First-principles data

crystal	space group	case	measured	method	remark	result
Cs3Sc2AlSb3H3	R3	-	-	HSE06 hybrid DFT	-	elastic constant C$_{33}$ 25.24 GPa; elastic constant C$_{44}$ 10.34 GPa; ν$_H$ 0.311; v$_L$ (polycrystal) 3.053 km s⁻¹; transverse acoustic velocity v$_T$ in polycrystalline form 1.598 km s⁻¹; Debye temperature Θ$_D$ from the average sound velocity 167.2 K
AsRbSn	R3m	-	-	WC	-	electron effective mass m* 0.08 m₀
AuIn$_2$	I4/mcm	-	AuIn2 (Fm-3m): formation enthalpy -18 kcal/mol, or -0.26 eV/atom (298.15 K)	DFT (PBEsol)	-	formation energy per atom -0.18 eV/atom
PdTe2	P-3m1	-2% uniaxial strain along [11-20]	unstrained PdTe2 (Cd(OH)2 (C6) type, P-3m1): density 8.3 g/cm³ (single crystal, X-ray density); unstrained PdTe2 (Cd(OH)2 type, P-3m1): a = 4.037, c = 5.126 Å (293 K, X-ray powder diffraction)	r2SCAN meta-GGA	-	unit-cell edge length a 4.069 Å; unit-cell edge length c 5.300 Å; calculated density 8.010 g/cm³; mean nearest-neighbour (NN) spacing 2.710 Å; d$_{min}$(Te–first shell) 2.710 Å; longest Te–X distance (X = first-shell neighbor) 2.716 Å
Li3PSe4	Pmn21	at 3 GPa	-	DFT-LDA	-	theoretical band gap 1.79 eV
Ga$_4$InP$_2$Sb$_3$	R3m	-	-	rev-vdW-DF2	-	theoretical band gap 0.00 eV
CuNi$_2$Y$_2$	Immm	-	-	r2SCAN meta-GGA	without LO-TO splitting	highest-frequency Γ mode without LO–TO splitting 205 cm-1
PdZr	P4/nmm	fixed TaPd cell	-	PBEsol+SOC	doubtful	mean Fermi speed 3.662 10⁵ m/s
Ni5GeAl	P4/mmm	-	-	AM05	-	formation energy per atom -0.21 eV/atom
C$_3$HfN$_3$Zr$_5$	P3m1	fixed HfNb$_5$C$_3$N$_3$ cell	-	HSE03+SOC	-	theoretical band gap 0.00 eV
GeHfO$_8$Zr$_2$	Cmm2	-	-	GAM	-	average high-frequency dielectric constant 4.824; n$_∞$ (orientational average) 2.196
MgTi$_2$Zr	P4mm	-	-	sX-LDA	doubtful	mean Fermi speed 2.805 10⁵ m/s
huanzalaite (MgO$_4$W)	-	-1% biaxial strain parallel to (001)	-	SCAN+rVV10	-	elastic strain energy 2.294 meV/atom; ⟨σ$_∥$⟩ (tension positive) -3.081 GPa
AuBaIn$_3$	I4mm	-	-	HSE06 hybrid DFT	without LO-TO splitting	highest-frequency Γ mode without LO–TO splitting 147 cm-1
Ca$_4$Cl$_5$P	C2/m	ε_[100] = +2%, uniaxial	-	WC	-	volume 27.4 Å^3/atom
Ag$_2$CdS$_4$Si	Pmn2$_1$	-	a = 7.957 Å (single crystal, 294 K, single-crystal X-ray diffraction, on the paper's own axes)	HSE06 hybrid DFT	-	unit-cell edge length a 7.696 Å; unit-cell parameter b 7.078 Å; unit-cell edge length c 6.613 Å; calculated density 4.467 g/cm³; mean nearest-neighbour (NN) spacing 2.286 Å; d$_{min}$(Si–first shell) 2.127 Å
Al$_2$MgO$_4$ spinel	Fd$\bar{3}$m	-2.4% biaxial strain parallel to (111)	-	MS-B86bl	-	elastic strain energy 16.05 meV/atom; ⟨σ$_∥$⟩ (tension positive) -11.13 GPa
Sn$_2$Sr	Pnma	-	-	HSE06 hybrid DFT	doubtful	theoretical band gap 0.26 eV
wurtzite GaN	P63mc	+2% biaxial strain in the (10-10) plane	unstrained GaN (P63mc): volume 11.52 Å³/atom (diffraction)	GFN1-xTB (tight binding)	-	volume 13.3 Å^3/atom
AuCsCuTe$_2$	Cmme	-	-	MACE-MPA-0 (machine-learned potential)	-	isotropic shear modulus μ (Hill approximation) 7.08 GPa; modulus of elasticity (Hill average) 18.20 GPa; ν$_H$ 0.285; v$_L$ (polycrystal) 1.963 km s⁻¹; transverse acoustic velocity v$_T$ in polycrystalline form 1.076 km s⁻¹; Debye temperature Θ$_D$ from the average sound velocity 108.9 K
P$_2$Rb$_4$Zn	R$\bar{3}$m	-	-	DFT (PBEsol)	-	volume 37.1 Å^3/atom
ordered Mg$_{0.75}$Zn$_{0.25}$O	P3m1	+0.75% biaxial strain parallel to (0001)	-	PET-OMat-S (machine-learned potential)	-	elastic strain energy 0.968 meV/atom; ⟨σ$_∥$⟩ (tension positive) 1.659 GPa
chalcopyrite CuInTe$_2$	-	-	thermal conductivity 4.9 W/(m K) (chalcopyrite, 300 K), thermal conductivity 6.2 W/(m K) (295 K)	DFT (PBEsol)	-	frequency of the lowest Γ-point optical mode (negative values denote imaginary frequencies) 48.06 cm-1; directionally averaged lattice thermal conductivity κ$_L$ at 300 K 8.383 W/(m K); κ$_L$ perpendicular to c at 300 K 8.497 W/(m K); lattice contribution to the c-axis thermal conductivity at 300 K 8.154 W/(m K); Tr(κ$_L$)/3 at 300 K with zero isotopic mass variance 8.508 W/(m K)
Co$_2$RhTi	P4/mmm	-	-	HISS	-	DOS within ~0.4 eV of E$_F$ 0.485 states/eV per atom
CaF$_2$	P4$_2$/mnm	-	CaF2 (Fm-3m): density 3.18 g/cm³ (natural)	DFT (PBEsol)	-	unit-cell edge length a 5.159 Å; unit-cell edge length c 3.551 Å; calculated density 2.744 g/cm³; mean nearest-neighbour (NN) spacing 2.244 Å
AgAl$_3$Cu$_2$	P4/mmm	-	-	DFT (PBEsol)	-	Drude plasma energy ħω_p averaged over directions 7.624 eV; unscreened plasma energy in the basal plane 7.452 eV; directionally averaged resistivity–mean free path product 8.493 10⁻¹⁶ Ω m²; in-plane ρλ product 8.921 10⁻¹⁶ Ω m²
GaS$_3$ScTeZn	P1	-	-	r2SCAN meta-GGA	-	electron effective mass m* 1.12 m₀
Ba$_3$Cu$_2$O$_5$S$_2$Sc$_2$	I4/mmm	ε_[001] = -2.25%, uniaxial	unstrained Ba3Cu2O5S2Sc2 (I4/mmm): band gap 3.24 eV (powder, diffuse reflectance)	r2SCAN50	-	theoretical smallest direct gap 5.894 eV
AlGaRh$_4$Si$_4$	C2/m	-	-	PET-MAD-S 1.6 (machine-learned potential)	-	incompressibility 170 GPa
Ni$_2$W	Cmcm	-	-	PBEsol+DMFT	-	theoretical band gap 0.00 eV
CdMg$_4$S$_4$Se	I$\bar{4}$m2	-	-	HSE06 hybrid DFT	-	theoretical band gap 3.60 eV
Ca2PdAu	Amm2	-	-	r2SCAN meta-GGA	-	intrinsic resistivity at 300 K 9.5 uOhm cm